DFT results

Crystal & Symmetry & System & Functional & Remark & Result & measured \\
\hline
TaPd$_{6}$Al & P4/mmm & - & PBEsol & - & density of states within about 0.4 eV of the Fermi level 0.207 states/eV per atom & - \\
La$_{2}$NiPdZn & Cm & - & OFR2 & - & density of states within about 0.4 eV of the Fermi level 0.779 states/eV per atom & - \\
Ti$_{4}$RuIr$_{7}$Al$_{4}$ & I4$_{1}$/amd & well-separated dopants & r2SCAN & - & density of states within about 0.4 eV of the Fermi level 0.275 states/eV per atom; interaction energy of the pair (negative for attraction) 0.029 eV & - \\
NbW$_{3}$S$_{6}$Se$_{2}$ & P3m1 & neutral tungsten vacancy defect (Vac$_\text{W}$) (site 3 of 3), 48 atoms/cell & GFN1-xTB (tight binding) & - & density of states within about 0.4 eV of the Fermi level 0.424 states/eV per atom & - \\
In12GaSn3 & P4/mmm & neutral Ga interstitial, 32-atom cell & TM & - & density of states within about 0.4 eV of the Fermi level 0.503 states/eV per atom & - \\
Fe$_{3}$GaSi$_{2}$ & P6/mmm & - & r2SCAN & - & density of states within about 0.4 eV of the Fermi level 0.435 states/eV per atom; spin polarisation near the Fermi level -21.76 %; largest spin moment on one atom 1.887 μB; orbital moment of the most magnetic element 0.049 μB & - \\
VIr$_{3}$ & Pm-3m & - & WC & - & density of states within about 0.4 eV of the Fermi level 0.673 states/eV per atom & - \\
Ti$_{7}$VMo$_{4}$Co$_{4}$ & Immm & close dopant pair & PBEsol & - & density of states within about 0.4 eV of the Fermi level 0.821 states/eV per atom; interaction energy of the pair (negative for attraction) -0.007 eV & - \\
Ag$_{2}$SbTe$_{2}$Se & Cmc2$_{1}$ & - & HSE06 & - & density of states within about 0.4 eV of the Fermi level 0.541 states/eV per atom & - \\
Au$_{2}$In$_{3}$Sb & P-4m2 & lead-on-indium substitution (Pb$_\text{In}$) (site 3 of 3), with 8.33% lead & r2SCAN+SOC & - & density of states within about 0.4 eV of the Fermi level 0.338 states/eV per atom & - \\
Y$_{4}$CoCu$_{3}$ & Pmm2 & palladium-on-copper substitution (Pd$_\text{Cu}$) (site 3 of 3), substituted fraction x = 1/12 & SG4 & - & density of states within about 0.4 eV of the Fermi level 0.841 states/eV per atom & - \\
CsPdTe & C2/m & neutral palladium vacancy defect (Vac$_\text{Pd}$), 36 atoms/cell & PBEsol & - & density of states within about 0.4 eV of the Fermi level 0.488 states/eV per atom & - \\
Zr$_{2}$TaS$_{6}$ & - & neutral sulfur vacancy defect (Vac$_\text{S}$) (next to 2 Ta and 1 Zr) in a sheet, 27 atoms/cell & PBEsol & doubtful & density of states within about 0.4 eV of the Fermi level 0.344 states/eV per atom & - \\
Mg3IrCu2 & P-3m1 & - & r2SCAN & - & density of states within about 0.4 eV of the Fermi level 0.324 states/eV per atom & - \\
Sc$_{2}$AuGa$_{3}$ & P3m1 & neutral native scandium interstitial (Sc$_\text{i}$), 36 atoms/cell & HSE06 & - & density of states within about 0.4 eV of the Fermi level 0.275 states/eV per atom & - \\
VRu$_{2}$Ga & Fm-3m & - & HSE06 & - & density of states within about 0.4 eV of the Fermi level 0.062 states/eV per atom & - \\
La$_{3}$Zn$_{2}$Sn$_{2}$ & Immm & - & r2SCAN & - & density of states within about 0.4 eV of the Fermi level 0.765 states/eV per atom & - \\
La$_{5}$AgSn$_{2}$ & I4/mmm & neutral lanthanum-on-tin antisite defect (La$_\text{Sn}$), 32 atoms/cell & HISS & - & density of states within about 0.4 eV of the Fermi level 0.862 states/eV per atom & - \\
Hf2CrMn3 & R-3m & - & PBEsol & - & density of states within about 0.4 eV of the Fermi level 1.018 states/eV per atom; spin polarisation near the Fermi level 21.19 %; largest spin moment on one atom 0.876 μB & - \\
Hf$_{4}$O$_{2}$N$_{3}$ & Cm & - & LDA & - & density of states within about 0.4 eV of the Fermi level 0.219 states/eV per atom & - \\
In2HgTe2 & P-1 & Cd substituting for In (next to 2 Hg and 4 Te), 1 in 12 & SG4 & - & density of states within about 0.4 eV of the Fermi level 0.351 states/eV per atom & - \\
Pt2Si3 & P63/mmc & Rh substituting for Si (6-fold site), 16.7% Rh & SOGGA & - & density of states within about 0.4 eV of the Fermi level 0.409 states/eV per atom & - \\
KV$_{3}$Sb$_{5}$ (potassium vanadium antimonide) & P6/mmm & arsenic-on-antimony substitution (As$_\text{Sb}$) (3-fold site), substituted fraction x = 1/15 & r2SCAN+SOC & - & density of states within about 0.4 eV of the Fermi level 0.559 states/eV per atom & - \\
L12 Fe$_{3}$Ga & Pm-3m & - & PBEsol & - & density of states within about 0.4 eV of the Fermi level 0.691 states/eV per atom; spin polarisation near the Fermi level -12.24 %; largest spin moment on one atom 2.342 μB & Fe3Ga (Fm-3m): ordered moment 2.5 μB (for Fe) \\